In2YAlN4 [Cm, monoclinic] | PET-OMat-S (machine-learned potential) | lowest ω_opt(Γ) (< 0 if imaginary) 88.74 cm⁻¹
ordered Sn0.25Ge0.375Si0.375 [Pm, monoclinic] | SevenNet-0 (machine-learned potential) | mean atomic volume 24.9 Å3/atom
SnPtSe4, sheet, +2% biaxial strain in its plane | PBEsol | average distance from each atom to its closest neighbor 2.552 Å | thickness d from the bottommost to the topmost atom 2.934 Å | shortest Sn nearest-neighbour distance 2.719 Å | longest Sn–neighbour distance in the first coordination sphere 2.726 Å
ordered Ga0.8Al0.2As0.8Sb0.2 [Imm2, orthorhombic], -2.4% uniaxial strain along [001] | PBE+D4 | theoretical energy gap 0.42 eV
GaBAsSb [R3m, rhombohedral] | LDA | ΔE_f 0.24 eV/atom
Cu5NiSn2 [Pmm2, orthorhombic], +1.2% uniaxial strain along [001] | r²SCAN | lattice parameter a 4.276 Å | cell parameter along the b axis 5.319 Å | length of lattice vector c 4.858 Å | D_calc 9.227 g/cm3 | average distance from each atom to its closest neighbor 2.598 Å | shortest Cu nearest-neighbour distance 2.559 Å
ordered Cd0.8Hg0.2Se [P3m1, trigonal], -1.2% biaxial strain in the (0001) plane | r²SCAN | lattice parameter a 4.299 Å | length of lattice vector c 35.87 Å | D_calc 6.045 g/cm3 | average distance from each atom to its closest neighbor 2.650 Å | shortest Se nearest-neighbour distance 2.645 Å | longest Se–neighbour distance in the first coordination sphere 2.673 Å
Cu2Al2HfSnO8 [Imm2] | r²SCAN (remark: doubtful: two programs disagree under PBEsol) | length of lattice vector c 8.983 Å
Fe3SnSi [R3m], -1% biaxial strain in the (0001) plane | PBE | mean atomic volume 14.2 Å3/atom
AgTlTe [Pnma], +1.6% biaxial strain in the (001) plane | PET-OMAD-S (machine-learned potential) | strain energy 0.896 meV/atom | avg. in-plane stress (+ = tension) 0.088 GPa
beta′-AgZn [Pm-3m] | WC | DOS within ~0.2 eV of E_F 0.244 states/eV per atom | mean Fermi velocity ⟨v_F⟩ 14.63 10⁵ m/s | shear modulus (VRH average) 26.26 GPa | Young's modulus E in the Hill approximation 73.17 GPa | elastic stiffness coefficient c11 121.3 GPa | elastic stiffness coefficient c12 110.5 GPa [experiment: C11 = 101.9 GPa (ultrasonic pulse-echo data of Matsuo 1980)]
ordered CsGeCl1.5Br1.5 [Cm, monoclinic] | PBEsol | shortest Br nearest-neighbour distance 2.572 Å | longest Br–neighbour distance in the first coordination sphere 2.734 Å
GeO, sheet | revPBE | hole effective mass (harmonic mean over directions) 1.842 m_0
CoPtPdNi [Pm, monoclinic], -0.5% biaxial strain in the (001) plane | PET-OMat-S (machine-learned potential) | mean atomic volume 13.2 Å3/atom
MgCl2 [Pnnm] | vdW-DF-C09 | lowest ω_opt(Γ) (< 0 if imaginary) 90.53 cm⁻¹
ordered Sn0.5Ge0.5 [P6_3mc, hexagonal] | r²SCAN | mean atomic volume 28.8 Å3/atom
ScTiN2 [P4/mmm, tetragonal], P4/mmm order with 22% unlike pairs | PBE | ΔE_f -1.82 eV/atom
WTaSe3Te [P3m1, trigonal], -1.6% uniaxial strain along [11-20] | LDA | DOS within ~0.2 eV of E_F 0.674 states/eV per atom | strain energy 2.329 meV/atom | uniaxial stress (+ tensile, − compressive) -1.722 GPa
ZrSi2N4 [R3m, rhombohedral] | PBEsol | mean atomic volume 10.3 Å3/atom
ordered Ge0.9Si0.1 [R3m, rhombohedral] | Tersoff (force field) | B_0 78 GPa
NaBS2 [P2_1/c, monoclinic], +2.25% biaxial strain in the (001) plane, other dimensions held | PBEsol | hole effective mass (harmonic mean over directions) 0.764 m_0 | strain energy 3.428 meV/atom | avg. in-plane stress (+ = tension) 1.190 GPa
Li2SnWO6 [P4/m] | PET-MAD-S 1.6 (machine-learned potential) | mean atomic volume 11.3 Å3/atom
CeO2 [I4_1/amd, tetragonal] | PBE (remark: doubtful: it includes the strain energy of another functional's geometry) | energy relative to the fluorite phase 128.9 meV/atom
ordered Al2P0.5Sb0.5Bi [P3m1, trigonal] | SevenNet-0 (machine-learned potential) | mean atomic volume 29.0 Å3/atom
RbScHf2O6 [Amm2, orthorhombic] | r²SCAN | theoretical minimum direct band gap 4.146 eV
GeTe, sheet, -0.5% biaxial strain in its plane | HSE03 | theoretical energy gap 0.65 eV
ZrWMo [Imma, orthorhombic], +0.5% biaxial strain in the (001) plane | PBEsol | DOS within ~0.2 eV of E_F 0.504 states/eV per atom | strain energy 0.719 meV/atom | avg. in-plane stress (+ = tension) 1.411 GPa
Ca2BiNbO6 [Pmm2, orthorhombic] | PBE (remark: doubtful: it includes the strain energy of another functional's geometry) | ΔE_f -2.45 eV/atom
Mn2FePtPd4 [Pmm2, orthorhombic], on the lattice of Mn2FePtNi4 | PBEsol | net spin moment 1.07 μB per atom
NbMoS4 [P-6m2], -0.5% uniaxial strain along [1-100] | GFN1-xTB (tight binding) | DOS within ~0.2 eV of E_F 0.739 states/eV per atom | strain energy 0.120 meV/atom | uniaxial stress (+ tensile, − compressive) -0.586 GPa
ordered HgSe0.5Te0.5 [P-4m2, tetragonal], -1.5% uniaxial strain along [001] | LDA | mean atomic volume 30.9 Å3/atom
InAlCO [P6_3mc, hexagonal] | MACE-MPA-0 (machine-learned potential) | lowest ω_opt(Γ) (< 0 if imaginary) 64.32 cm⁻¹